We ran PET-OMAD-S (machine-learned potential) on NbWMo$_5$ in Fmm2 (uniaxially strained by +1.6% along [001]) and found that its E$_{strain}$ is 2.781 meV atom⁻¹ and its axial stress under uniaxial loading (tensile positive) is 3.507 GPa.
When Ge$_4$SSe$_2$Te in Pm is calculated with r2SCAN+rVV10, the atomic volume is 24 Å³/atom.
We ran GW (G0W0@PBE) on wurtzite AlN in P63mc (+1% biaxial strain in the (10-10) plane, other dimensions held) and found that its calculated minimum direct band gap is 5.443 eV. In experiments on unstrained AlN (wurtzite, P63mc), the band gap is 6.2 eV (300 K, direct).
We ran DFT-PBE on In$_2$GaAl$_3$N$_6$ in P31m (uniaxially strained by -2.4% along [0001]) and found that its lattice parameter a is 5.723 angstrom, its unit-cell parameter c is 5.230 angstrom, its density ρ is 5.197 g/cm³, its mean nearest-neighbour (NN) spacing is 1.942 angstrom, its shortest N–X distance (X in the first shell) is 1.872 angstrom and its d$_{max}$ from N to its first coordination shell is 2.175 angstrom.
When cubic ReO$_3$ (uniaxially strained by +1% along [001]) is calculated with DFT-r2SCAN (remark: doubtful), the mean density of states in a window of roughly ±0.2 eV centred on E$_F$ is 0.220 states/eV per atom.
When Ga$_2$Al$_2$PAs$_3$ in P$\bar{4}$m2 (+1% equibiaxial strain in (001), other strain components zero) is calculated with DFT-r2SCAN, the mean nearest-neighbour (NN) spacing is 2.444 angstrom, the shortest Al–X distance (X in the first shell) is 2.413 angstrom and the d$_{max}$ from Al to its first coordination shell is 2.462 angstrom.
When TiGe in F$\bar{4}$3m is calculated with DFT-PBE, the density ρ is 4.006 g/cm³, the mean nearest-neighbour (NN) spacing is 2.531 angstrom, the lattice parameter a is 5.846 angstrom and the ⟨d⟩ from the Ti site to its 4 NNs is 2.531 angstrom. As measured, TiGe (orthorhombic, Pmm2) has a density of 5.86 g/cm³.
We ran AM05 on CaSn$_2$ZnO$_4$ in P4mm (remark: doubtful) and found that its hole conductivity effective mass (directional harmonic mean) is 1.014 mₑ.
We ran DFT-r2SCAN on FeB-type HfSi in Pnma (uniaxially strained by +2% along [100]) and found that its lattice parameter a is 6.999 angstrom, its lattice parameter b is 3.740 angstrom, its unit-cell parameter c is 5.205 angstrom, its density ρ is 10.07 g/cm³, its mean nearest-neighbour (NN) spacing is 2.570 angstrom and its shortest Hf–X distance (X in the first shell) is 2.694 angstrom. Measurements on HfSi (Pnma) find a = 6.889, b = 3.772, c = 5.223 Å (diffraction, on the paper's own axes). Measurements on unstrained HfSi (FeB type, Pnma) find a density of 10.27 g/cm³.
We ran SevenNet-l3i5 (machine-learned potential) on NaLiY$_2$Se$_4$ in Cm and found that its B$_0$ is 39 GPa.
We ran DFT-PBEsol on TiCuAl$_2$ in Cmmm (in the TiTaAl$_2$ lattice) and found that its mean density of states in a window of roughly ±0.2 eV centred on E$_F$ is 0.746 states/eV per atom, its average v$_F$ is 3.574 10⁵ m/s, its highest spin magnetic moment among all atomic sites is 0.000 μ_B, its free-carrier plasma energy averaged over all directions is 4.684 eV and its directionally averaged resistivity–mean free path product is 10.68 10⁻¹⁶ Ω m².
We ran revPBE+D3(BJ) on Li$_2$ClBr in P3m1 (+2% isotropic strain within the (0001) plane) and found that its atomic volume is 22 Å³/atom.
We ran DFT-PBE on hexagonal close-packed Re and found that its mean density of states in a window of roughly ±0.2 eV centred on E$_F$ is 0.810 states/eV per atom.
When Y2Sc3N5 in R-3m (-3% uniaxial strain along [0001]) is calculated with DFT-PBE, the calculated bandgap energy is 0.0 eV.
When InSc$_3$Al$_2$N$_6$ in Cm is calculated with PET-MAD-S 1.6 (machine-learned potential), the B$_0$ is 170 GPa.
We ran DFT-r2SCAN on NbRh$_3$ in Pm$\bar{3}$m (remark: without LO-TO splitting) and found that its maximum zone-center phonon frequency (no LO-TO splitting) is 218 cm^-1.
When WTiS$_4$ in Imma is calculated with DFT-r2SCAN (remark: doubtful: the average over energy may be far from the value at the Fermi level itself, and can even change the other way), the mean density of states in a window of roughly ±0.4 eV centred on E$_F$ is 0.477 states/eV per atom.
When SnPbGe$_2$ in Pmm2 (-0.8% isotropic strain within the (100) plane) is calculated with DFT-PBE, the mean density of states in a window of roughly ±0.2 eV centred on E$_F$ is 0.173 states/eV per atom.
We ran DFT (LDA) on Hf$_3$Ti$_2$WN$_6$ in Pm and found that its mean density of states in a window of roughly ±0.4 eV centred on E$_F$ is 0.368 states/eV per atom.
When TaW in Cmmm is calculated with PW91, the mean density of states in a window of roughly ±0.2 eV centred on E$_F$ is 0.755 states/eV per atom and the average v$_F$ is 6.324 10⁵ m/s.
When RbH$_8$InN$_4$ in P4/n is calculated with DFT-r2SCAN (remark: doubtful), the hole conductivity effective mass (directional harmonic mean) is 3.382 mₑ.
When GdIn in Pm$\bar{3}$m is calculated with DFT-PBEsol, the average v$_F$ is 3.797 10⁵ m/s and the highest spin magnetic moment among all atomic sites is 6.836 μ_B.
We ran DFT-PBE on HfZrO$_4$ in I4$_1$md and found that its calculated bandgap energy is 3.9 eV.
We ran MACE-MPA-0 (machine-learned potential) on Ca$_2$TiPbO$_6$ in P4/mmm and found that its atomic volume is 13 Å³/atom.
When tetragonal WO$_3$ in P4/nmm (-1.5% isotropic strain within the (001) plane) is calculated with PET-OMat-S (machine-learned potential), the atomic volume is 14 Å³/atom. In experiments on unstrained WO3 (P4/nmm), the volume is 13.83 Å³/atom (diffraction).
We ran PBEsol+D4 on Au$_2$PCl in R3m and found that its heat of formation is 0.1 eV atom⁻¹.
When ScCdInO$_4$ in R3m (external pressure of 7.5 GPa) is calculated with DFT-r2SCAN, the calculated minimum direct band gap is 1.884 eV.
When LiInO$_2$ in P$\bar{6}$m2 (external pressure of 4 GPa) is calculated with DFT-PBE, the atomic volume is 12 Å³/atom.
We ran DFT-PBEsol on AuCu$_5$I$_6$ in P3m1 (-2% isotropic strain within the (11$\bar{2}$0) plane) and found that its strain perpendicular to the (11$\bar{2}$0) plane is 2.415 %.
We ran WC on RhCo in P3m1 (P3m1 ordering, 12% unlike pairs) and found that its total magnetic moment per atom is 0.9 Bohr magnetons per atom.
When ScTaO$_4$ in P2$_1$ (uniaxially strained by +0.5% along [100]) is calculated with DFT-PBE (remark: doubtful), the average electron effective mass is 2.55 mₑ.
When zinc-blende CdTe in F-43m is calculated with PET-OMAD-S (machine-learned potential) (remark: without LO-TO splitting), the maximum zone-center phonon frequency (no LO-TO splitting) is 143 cm^-1. Measurements on it find a highest zone-centre phonon of 141 cm⁻¹ (Raman scattering).